First-principles data

rhombohedral Pd8GeTe2 (R3c, no. 161)
functional: DFT (r2SCAN)
density: 10.84 g/cm^3
energy above the convex hull of competing phases: 7 meV/atom
cohesive energy per atom: 4.09 eV atom⁻¹
total density of states (TDOS) at E_F: 0.32 per eV per atom

monoclinic RaMn2O(AsO4)2 (C2, no. 5)
functional: r2SCAN+U
bulk modulus: 58 GPa

Zr4CuGa (I422)
functional: DFT (r2SCAN)
density: 7.03 g/cm^3
energy above the convex hull of competing phases: 18 meV/atom
total density of states (TDOS) at E_F: 0.85 per eV per atom

tetragonal Lu11Ge10 (I4/mmm, no. 139)
functional: DFT (r2SCAN)
net spin moment: 0.00 Bohr magnetons per atom

tetragonal Ca2PtN2 (I4/mmm, no. 139)
functional: DFT (r2SCAN)
net spin moment: 0.00 Bohr magnetons per atom

monoclinic Li5BiS4 (P2/m, no. 10)
functional: hybrid DFT (HSE06)
calculated smallest direct band-gap energy E_g,dir: 3.11 eV

tetragonal GaAlSb2 (I-42d, no. 122)
functional: phonons at Γ and the response to a field (r2SCAN+rVV10)
static dielectric constant ε_s (AMSET input): 13.4
ħω_po: 31 meV

tetragonal Al4Sb3As (I-42m, no. 121)
functional: r2SCAN+rVV10
density: 4.15 g/cm^3
energy above the convex hull of competing phases: 16 meV/atom
cohesive energy per atom: 3.62 eV atom⁻¹

monoclinic AuAsO4 (C2/c, no. 15)
functional: DFT (r2SCAN)
r2SCAN-BTE phonon thermal conductivity at 300 K, maximised over all directions: 12.50 W/(m·K)
r2SCAN gain in phonon thermal conductivity at 300 K with all elements monoisotopic: 0.04 %

tetragonal Sc4ZrN5 (I4/m, no. 87)
functional: DFT (r2SCAN)
density: 4.93 g/cm^3
energy above the convex hull of competing phases: -1 meV/atom
cohesive energy per atom: 6.74 eV atom⁻¹
total density of states (TDOS) at E_F: 0.15 per eV per atom

(1 0 0) cubic Al4SbAs3 surface (P-43m, no. 215)
functional: r2SCAN+rVV10
surface energy: 1.20 J/m2

trigonal SrPdTeO6 (P312, no. 149)
functional: r2SCAN+rVV10
r2SCAN-BTE phonon thermal conductivity at 300 K, maximised over all directions: 12.34 W/(m·K)

Sc7Ga2Te2 (C2/m)
functional: r2SCAN+rVV10
density: 4.77 g/cm^3
energy above the convex hull of competing phases: 26 meV/atom
cohesive energy per atom: 4.49 eV atom⁻¹
total density of states (TDOS) at E_F: 0.75 per eV per atom

orthorhombic Li5ScO4 (Pbca, no. 61)
functional: hybrid DFT (HSE06)
calculated band gap E_g: 6.24 eV

BaPd3Ge (Imma)
functional: DFT (r2SCAN)
density: 8.07 g/cm^3
energy above the convex hull of competing phases: 28 meV/atom
cohesive energy per atom: 4.30 eV atom⁻¹
total density of states (TDOS) at E_F: 0.43 per eV per atom

tetragonal BaCd4Ge2 (P42/mnm, no. 136)
functional: anisotropic Eliashberg theory in PBEsol
superconducting critical temperature T_c (anisotropic Migdal–Eliashberg): 2.3 K

tetragonal Zn2GeSiAs4 (I-4, no. 82)
functional: DFT (r2SCAN)
r2SCAN electronic dielectric constant: 12.11

hexagonal aluminum monosulfide (AlS) (P63/mmc, no. 194)
functional: HSE06+D3
ΔH_f: -0.97 eV atom⁻¹

tetragonal ZnIn2GeN4 (I-42m, no. 121)
functional: DFT (r2SCAN)
calculated band gap E_g: 0.77 eV

monoclinic CsCdAsO4 (P21/m, no. 11)
functional: DFT (r2SCAN)
elastic shear modulus: 13 GPa
Young's modulus: 35 GPa

tetragonal Pt3Al (P4/mbm, no. 127)
functional: DFT (r2SCAN)
ΔH_f: -0.74 eV atom⁻¹
observed: formation enthalpy -280 kJ/mol, or -0.7255 eV/atom (quoted from the de Boer 1988 and Pretorius 1991 compilations)

PdTeCl2 (P-1)
functional: r2SCAN+rVV10
elastic shear modulus: 13 GPa
Young's modulus: 34 GPa

monoclinic ReGe2 (C2/m, no. 12)
functional: DFT (r2SCAN)
elastic shear modulus: 104 GPa
Young's modulus: 259 GPa

orthorhombic Y2Ti3O9 (Pna21, no. 33)
functional: r2SCAN+rVV10
bulk modulus: 179 GPa

lanthanum zirconate pyrochlore
functional: HSEsol, of the electrons alone, at long wavelengths
refr. index: 2.056
birefringence Δn: 0.000

monoclinic Sr2La2Cr3MoO12 (C2/m, no. 12)
functional: DFT (r2SCAN)
density: 6.28 g/cm^3
energy above the convex hull of competing phases: 15 meV/atom
cohesive energy per atom: 6.05 eV atom⁻¹

monoclinic RhBi2 (P21/c, no. 14)
functional: r2SCAN+rVV10
V/N: 24.4 Å3/atom
observed: volume 24.14 Å³/atom (diffraction)

cubic MnFe3 (Pm-3n, no. 223)
functional: DFT (r2SCAN)
net spin moment: 1.19 Bohr magnetons per atom

Rb2Mn3Te4 (Ibam), temperature: 300
functional: Boltzmann equation in PET-OMat, on a structure that the potential relaxed and DFT didn't
remark: without scattering by spins
lattice thermal conductivity along the b axis at 300 K from the Boltzmann transport equation with a machine-learning potential: 0.58 W/(m·K)
lattice thermal conductivity κ_L in the c direction at 300 K from the phonon BTE with a machine learning interatomic potential: 0.28 W/(m·K)

cubic Y12Co6Cu (Im-3, no. 204)
functional: DFT (r2SCAN)
V/N: 23.7 Å3/atom

trigonal Cd3Te2S (P3m1, no. 156)
functional: r2SCAN+rVV10
r2SCAN-BTE phonon thermal conductivity at 300 K, maximised over all directions: 3.24 W/(m·K)

tetragonal SrSnO3 (I4/mcm)
functional: TASK
calculated band gap E_g: 3.30 eV
observed: SrSnO3 (Pnma): band gap 4.16 eV